DFT results

Mg2AgInSe4 (I-42m) by r²SCAN+D4 -> computed bandgap 1.7 eV
B1 VC, +3.38% shear strain between [110] and [001] by GW (G₀W₀@PBE) -> computed bandgap 0.0 eV; vs observed: unstrained VC (NaCl type, Fm-3m): band gap 0 eV (a metal, no gap)
Ti6O (P-31m), +2% uniaxial strain along [11-20], other dimensions held by HISS -> computed bandgap 0.0 eV
K3NaMoWO8 (P3m1) by TASK -> computed bandgap 5.5 eV
Ga (Cmcm), at 3 GPa by hybrid DFT (HSE06) (remark: doubtful: it relaxed to a cell whose proportions differ from the given one's by over 8%) -> computed bandgap 0.0 eV; vs observed: Ga (Cmce) at ambient pressure: band gap 0 eV (a metal, no gap)
TaNbGe (Fmmm) by hybrid DFT (HSE06) -> computed bandgap 0.0 eV
Cu3Rh2Pt (P3m1) by hybrid DFT (HSE06) -> computed bandgap 0.0 eV
Ge3Si7 (R3m), +1.5% biaxial strain in the (0001) plane, other dimensions held by hybrid DFT (HSE06) -> computed bandgap 1.0 eV; vs observed: Si0.7Ge0.3 (alloy, amorphous): optical gap 1.55 eV (film, hydrogenated (a-Si1-xGex:H), glow discharge)
LiHSe (P-1), on the lattice of InHSe by HSE06+D3(BJ) -> computed bandgap 2.6 eV
InGa2Al3As6 (P3m1) by DFT (r2SCAN) -> computed bandgap 1.0 eV
CdSiP2 chalcopyrite, at 0.5 GPa by hybrid DFT (HSE06) -> computed bandgap 2.0 eV; vs observed: CdSiP2 (I-42d) at ambient pressure: band gap 2.2 eV
MgAl2O4 spinel (Fd-3m), +2% uniaxial strain along [110], other dimensions held by hybrid DFT (HSE06) -> computed bandgap 6.9 eV
CdIn2S4 (I-42m) by r²SCAN+SOC -> computed bandgap 1.8 eV; vs observed: CdIn2S4 (Fd-3m): band gap 2.2 eV (single crystal, 0 K, electrical measurements)
AgSnSeF (P4/nmm) by hybrid DFT (HSE06) -> computed bandgap 1.7 eV
Ga2AlSb3 (C2221) by r²SCAN+D4+SOC -> computed bandgap 0.7 eV
TiHfNi (Fmmm) by optPBE-vdW -> computed bandgap 0.0 eV
Ga2AlP2As (I-4m2), -2.25% biaxial strain in the (001) plane by DFT (r2SCAN) -> computed bandgap 1.5 eV
LiNi3 (Pm-3m) by DFT (LDA) -> computed bandgap 0.0 eV
Sr3Zn2O5 (Immm) by HISS -> computed bandgap 2.2 eV
Rb3TeF (Pm-3m) by DSH -> computed bandgap 4.0 eV
Sr3BeN2O (P4/mmm) by DD-r²SCANH -> computed bandgap 2.7 eV
Ti2PdTe3Se3 (R3), on the lattice of PdPt2Te3Se3 by hybrid DFT (HSE06) -> computed bandgap 0.0 eV
β-Sn (I4_1/amd), -3.6% uniaxial strain along [100], other dimensions held by HSE12s -> computed bandgap 0.0 eV; vs observed: unstrained Sn (I41/amd): band gap 0 eV (a metal, no gap)
Ge2Si (Imm2) by r²SCAN50 -> computed bandgap 2.9 eV
LaBiO2Se (I4mm) by hybrid DFT (HSE06) -> computed bandgap 2.2 eV
CsRbLu2O4 (P-6m2) by HISS -> computed bandgap 4.9 eV
Y4RuZn3 (P4/mmm), on the lattice of Y4RuCu3 by rev-vdW-DF2 -> computed bandgap 0.0 eV
Sc3Zn2Ge (P-3m1) by hybrid DFT (HSE06) -> computed bandgap 0.0 eV
ZnInAl (P4/nmm) by rev-vdW-DF2 -> computed bandgap 0.0 eV
Cd4HgSe5 (R3m), at 8 GPa by LAK -> computed bandgap 1.0 eV
AlB2N3 (P3m1) by hybrid DFT (HSE06) -> computed bandgap 4.5 eV
Na2Au2Se3S (Amm2) by DFT-PBEsol -> computed bandgap 0.4 eV